DFT results

Within GW (G₀W₀@PBE), rhombohedral cesium hexafluoroniobate(V) (space group R-3) ([0001] axis strained by -1.5%, remaining dimensions unchanged) is found to have a calculated minimum direct band gap of 9.711 eV. Be3ZnO4 (space group Amm2) (+2.25% uniaxial strain along [010], other dimensions held) was studied in HSE06@PBE, where its calculated minimum direct band gap equals 5.356 eV. Within HSE06@PBE, AsPS3 (space group C2/m) is found to have a calculated minimum direct band gap of 1.280 eV. gallium(III) antimonide ((111) biaxial strain, ε = -4.5%) was studied in mBJ, where its calculated minimum direct band gap equals 0.609 eV. Experimentally, unstrained GaSb (F-43m) has a band gap of 0.68 eV (300 K). hexagonal magnesium monosulfide (space group P6$_{3}$mc) ((0001) biaxial strain, ε = +2.4%) was studied in HSE06@PBE, where its calculated minimum direct band gap equals 4.302 eV. monoclinic ordered Sn$_{0.75}$Si$_{0.25}$O$_{2}$ (space group P2) (in the unit cell of Sn$_{3}$GeO$_{8}$) was studied in HSE06@PBE, where its calculated minimum direct band gap equals 2.971 eV. AlB3N4 (space group P-4m2) (+1.5% biaxial strain in the (110) plane) was studied in PBE0@PBE, where its calculated minimum direct band gap equals 5.535 eV. Within GW (G₀W₀@PBEsol), Sn4S2SeTe (space group Pm) (+1% biaxial strain in the (100) plane) is found to have a calculated minimum direct band gap of 1.046 eV. Within HSE06@PBE, Sn2Ge2SeTe3 (space group Pm) (-2.25% uniaxial strain along [100]) (remark: doubtful: the step to a band edge, which was taken from another method's bands, may not hold here) is found to have a calculated minimum direct band gap of 0.668 eV. Within DFT-LDA, hexagonal HCdOCl (space group P6$_{3}$mc) is found to have a calculated minimum direct band gap of 2.285 eV. GaAlAsSb (space group R3m) was studied in DFT (PBEsol), where its calculated minimum direct band gap equals 0.427 eV. Within HSE06@PBE, monoclinic Al$_{2}$GaSb$_{3}$ (space group Cc) is found to have a calculated minimum direct band gap of 1.534 eV. Within HSE06@PBE, MgZnO2 (space group R-3m) (+2% biaxial strain in the (0001) plane) is found to have a calculated minimum direct band gap of 4.554 eV. Experimentally, MgZnO2 (alloy, P63mc) has a band gap of 4.5 eV (film). orthorhombic ditantalum pentoxide (space group Pmmn) was studied in r2SCAN+rVV10, where its calculated minimum direct band gap equals 3.219 eV. When Ta2O5 (Amm2) is measured, the band gap is 4.0 eV (powder, diffuse reflectance). Within PBE+D3(BJ), aurivilliusite (Hg$_{2}$OI) ([100] axis strained uniaxially by -0.8%) is found to have a calculated minimum direct band gap of 1.009 eV. Within HSE06 hybrid DFT, monoclinic GeSn$_{2}$N$_{4}$ (space group P2$_{1}$/m) is found to have a calculated minimum direct band gap of 1.873 eV. orthorhombic ordered Sn$_{0.125}$Si$_{0.375}$Ge$_{0.5}$ (space group Pmm2) ((001) biaxial strain, ε = +2%) was studied in r2SCAN meta-GGA, where its calculated minimum direct band gap equals 0.534 eV. Within HSEsol, trigonal Zn$_{2}$HgS$_{2}$Se (space group P3m1) is found to have a calculated minimum direct band gap of 0.434 eV. tetragonal HfTeF$_{2}$ (space group P4/mmm) ((001) biaxial strain, ε = +1%) was studied in DFT (PBEsol) (remark: doubtful: the gap is so narrow that the bands may be crossed or inverted), where its calculated minimum direct band gap equals 0.219 eV. monoclinic SnPbSr$_{2}$O$_{6}$ (space group C2/m) ((001)-plane biaxial strain: +4.5%, cell clamped out of plane) was studied in optB88-vdW, where its calculated minimum direct band gap equals 0.568 eV. triclinic sodium orthostannate (space group P-1) was studied in DFT (PBEsol), where its calculated minimum direct band gap equals 2.177 eV. Within r2SCAN+rVV10, orthorhombic AlSc$_{2}$N$_{3}$ (space group Immm) ((001) biaxial strain, ε = +3%) is found to have a calculated minimum direct band gap of 2.082 eV. Within DFT (PBE), hexagonal magnesium telluride (space group P6$_{3}$mc) ([11-20] axis strained by +3%, remaining dimensions unchanged) is found to have a calculated minimum direct band gap of 2.304 eV. Experiment gives unstrained MgTe (F-43m) a band gap of 3.67 eV (2 K). Within DFT (PBEsol), ScLuO3 (space group I4/mcm) (remark: doubtful) is found to have a calculated minimum direct band gap of 1.456 eV.